[vdW-DF-C09] RuO4 [C2/c], at 2 GPa: computed lowest direct bandgap = 2.097 eV
[hybrid DFT (HSE06)] 4H-germanium [P63/mmc], -1% biaxial strain parallel to (0001): computed lowest direct bandgap = 0.655 eV
[hybrid DFT (HSE06)] α-tin selenide [Pnma]: computed lowest direct bandgap = 1.302 eV; vs experimental value: smallest direct gap 1.07 eV (orthorhombic (GeS-type, Pnma), single crystal, 20 K, photoreflectance)
[PBE0] CdHgSe2 [P-4m2]: computed lowest direct bandgap = 1.183 eV
[HSE06@PBE] GaAl5N6 [P31m], -1% biaxial strain parallel to (11-20): computed lowest direct bandgap = 5.041 eV
[DFT-PBE] In2GaAlO6 [Cm]: computed lowest direct bandgap = 1.613 eV
[PBE0@PBE] Zr2Br5Cl3 [P1], -2.4% biaxial strain in the (010) plane: computed lowest direct bandgap = 4.912 eV
[hybrid DFT (HSE06)] GaScN2 [P3m1], lattice parameters set to GaAlN2 values: computed lowest direct bandgap = 4.561 eV
[DFT-PBE] CaCuP [P63/mmc], +1.5% biaxial strain in the (0001) plane (remark: doubtful: the gap is so narrow that the bands may be crossed or inverted): computed lowest direct bandgap = 0.891 eV
[HSE06@PBE] KLuS2 [R-3m], +3% biaxial strain in the (10-10) plane, other dimensions held: computed lowest direct bandgap = 4.183 eV
[optB88-vdW] LuScO2I2 [P4mm], lattice parameters set to LuScO2Br2 values: computed lowest direct bandgap = 2.930 eV
[DFT-PBE] wurtzite aluminum nitride, +2.4% biaxial strain parallel to (11-20): computed lowest direct bandgap = 3.889 eV; vs experimental value: unstrained AlN (wurtzite, P63mc): band gap 6.2 eV (300 K, direct)